Q: What does r2SCAN meta-GGA give for N₃O₁₃Ti₁₀ [Cmcm]?
A: The bulk modulus B_0 is 196 GPa.

Q: What does r2SCAN meta-GGA give for a (40-1) slab of hafnium oxide [C2/m]?
A: The surface energy is 1.19 J m-2.

Q: What does r2SCAN meta-GGA give for AcC₂Rh [P4₁]?
A: The volumetric mass density is 9.09 g/cc, the E_compound − E_competing phases is -18 meV/atom and the crystal binding energy relative to isolated atoms is 6.44 eV/atom.

Q: What does r2SCAN+rVV10 give for MgNa₂S₄Sn [P2/m]?
A: The volumetric mass density is 3.30 g/cc, the E_compound − E_competing phases is 3 meV/atom and the crystal binding energy relative to isolated atoms is 3.69 eV/atom.

Q: What does r2SCAN+rVV10 give for Bi₃CuSn₂ [Imm2]?
A: The bulk modulus B_0 is 45 GPa.

Q: What does r2SCAN+rVV10, for the best-conducting or the mean polarisation give for Sb₂Sn [P4/nmm]?
A: The energy of the lowest-lying plasmon mode for the most conducting or the mean polarization is 5.01 eV.

Task: estimate the Meep, on r2SCAN with the gap of HSE06 result for Ru₂SiZr [Fm-3m].
Answer: wire-grid polarisation extinction ratio for 365 nm light 38.6 dB and transmittance of the wire-grid polariser at a wavelength of 365 nm 58 %

Q: What does r2SCAN+rVV10 give for a (001) slab of NSn₂Th [P4/nmm]?
A: The workfunction is 4.53 eV.

Task: estimate the r2SCAN meta-GGA result for a (0001) slab of silicon sesquioxide [P-62c].
Answer: surface energy 1.67 J m-2

Task: estimate the r2SCAN meta-GGA result for BiRhTe [P2₁3].
Answer: formation enthalpy -0.42 eV/atom

Task: estimate the r2SCAN meta-GGA result for O₈Sc₄Ti [Cm].
Answer: volumetric mass density 3.55 g/cc, E_compound − E_competing phases 29 meV/atom and crystal binding energy relative to isolated atoms 7.04 eV/atom

Q: What does r2SCAN meta-GGA give for a (100) slab of Ba₂CdNbO₆ [Fm-3m]?
A: The surface energy is 0.91 J m-2.

Task: estimate the derived from perturbation theory for the dielectric response (r2SCAN) result for CuLa₂SbSe₅ [Pnma].
Answer: average transverse effective charge of antimony 5.51 e and maximum refractive index n over all polarization directions 3.74

Task: estimate the Boltzmann equation in PET-MAD, on a structure that the potential relaxed and DFT didn't result for AgSbS2 [C2/c] (temperature: 300).
Answer: off-diagonal share of the lattice thermal conductivity at 300 K in an MLIP-based BTE calculation 26.00 %, relative contribution of four-phonon processes to the scattering of heat-carrying modes at 300 K, from the Boltzmann transport equation with a machine-learned potential 19.0 %, thermal-conductivity-weighted median phonon mean free path at 300 K from the BTE with a machine-learning interatomic potential 13.2 nm, a-axis lattice thermal conductivity at 300 K (BTE, machine-learned potential) 0.70 W/m-K, lattice contribution to the thermal conductivity along b at 300 K (Boltzmann transport, ML interatomic potential) 0.60 W/m-K and κ_L along c at 300 K (MLIP-BTE) 0.64 W/m-K
When AgSbS2 (alloy, Fm-3m) is measured, the thermal conductivity is 0.4 W/(m K) (300 K). When AgSbS2 (phase not stated) is measured, the thermal conductivity is 0.5 W/(m K) (298 K).

Task: estimate the HSE06 hybrid DFT result for BBe₂N₄P [Pc].
Answer: theoretical band gap E_g 6.57 eV

Q: What does r2SCAN meta-GGA give for Li8Mg4Hg3ZnP8 [Pm]?
A: The shear modulus is 23 GPa and the E-modulus is 60 GPa.

Task: estimate the r2SCAN+rVV10 result for Al₆Si₂Zn [C2/m].
Answer: cell volume per atom 15.2 Å3/atom

Task: estimate the r2SCAN meta-GGA result for a (011) slab of AlCu₃GeS₅ [P1] (remark: may be polar).
Answer: surface energy 0.53 J m-2

Task: estimate the r2SCAN+rVV10 result for a (010) slab of HgLiRbTe₂ [Pnma].
Answer: surface energy 0.36 J m-2

Q: What does Boltzmann equation in PET-MAD, on a structure that the potential relaxed and DFT didn't give for scandium oxide [Ia-3] (temperature: 300)?
A: The off-diagonal share of the lattice thermal conductivity at 300 K in an MLIP-based BTE calculation is 9.42 %, the relative contribution of four-phonon processes to the scattering of heat-carrying modes at 300 K, from the Boltzmann transport equation with a machine-learned potential is 2.6 %, the thermal-conductivity-weighted median phonon mean free path at 300 K from the BTE with a machine-learning interatomic potential is 72.5 nm, the a-axis lattice thermal conductivity at 300 K (BTE, machine-learned potential) is 12.63 W/m-K, the lattice contribution to the thermal conductivity along b at 300 K (Boltzmann transport, ML interatomic potential) is 12.63 W/m-K and the κ_L along c at 300 K (MLIP-BTE) is 12.63 W/m-K.
When it is measured, the thermal conductivity is 16.5 W/(m K) (single crystal) and the thermal conductivity is 17 W/(m K) (polycrystal, 300 K).

Q: What does r2SCAN meta-GGA give for a (10-11) slab of AlAsGe₂Si₂ [P3m1] (remark: may be polar)?
A: The surface energy is 1.22 J m-2.

Q: What does r2SCAN meta-GGA give for Lu6WO12 [R-3]?
A: The largest principal value of the r2SCAN BTE lattice thermal conductivity tensor at 300 K is 4.86 W/m-K.

Task: estimate the r2SCAN+U result for AuCu₂Na₃O₆ [C2/m].
Answer: volumetric mass density 5.57 g/cc and E_compound − E_competing phases 32 meV/atom

Task: estimate the r2SCAN meta-GGA result for a (10-13) slab of GaMo₂Zn₃ [P6₃/mmc].
Answer: surface energy 1.82 J m-2